Computed values

GeSSeSn [R3m], +3% equibiaxial strain in (0001)
functional: HSE
computed minimum direct energy gap: 0.354 eV

ScInN2 [R-3m], -1.2% biaxial strain in the (10-10) plane
functional: GGA-PBE
computed minimum direct energy gap: 2.661 eV

rutile tin dioxide [P4₂/mnm]
functional: LAK
computed minimum direct energy gap: 1.928 eV
expt.: band gap = 3.5 eV (approximate)

CuCl (copper(I) chloride) [F-43m], lattice fixed to that of CuBr
functional: GW (G₀W₀@PBE)
computed minimum direct energy gap: 1.328 eV
expt.: unstrained CuCl (F-43m): band gap = 3.4 eV (4 K)